* SrPdCd4 [P-6m2]: r2SCAN meta-GGA ρλ product along [001] 9.495 10⁻¹⁶ Ω m²
* KSbS2 [C2/c], +1.5% uniaxial strain along [010]: HSE06 hybrid DFT calculated bandgap energy 2.30 eV; vs lab value: unstrained KSbS2 (C2/c): band gap = 1.67 eV (polycrystal, 300 K, database entry flagged as not calculated)
* TiNi2 [Fd-3m, No. 227], uniaxial strain ε = -0.8% along [001]: EAM (force field) strain energy per atom 0.388 meV per atom, applied uniaxial stress (σ > 0 for tension) -1.218 GPa
* RuCoPbO6 [P312, No. 149], under 6 GPa: HSEsol (remark: doubtful) calculated bandgap energy 1.08 eV
* In5GaP5As [P3m1, No. 156]: r2SCAN meta-GGA (remark: without LO-TO splitting) highest phonon wavenumber at q = 0 (without LO–TO splitting) 361 1/cm
* Lu2CN2O2 [P6_3/mmc, No. 194], at the lattice parameters of Y2CN2O2: HSE06+BSE (remark: doubtful) binding energy E_bind of the lowest momentum-direct exciton 0.720 eV, index of refraction n at a wavelength of 589 nm accounting for electron-hole attraction 1.988
* MgZn2CdTe4 [Pm, No. 6]: WC electron effective mass m* 0.09 mₑ
* AgNi5 [Pmmm, No. 47]: DFT (PBEsol) E_f 0.14 eV/atom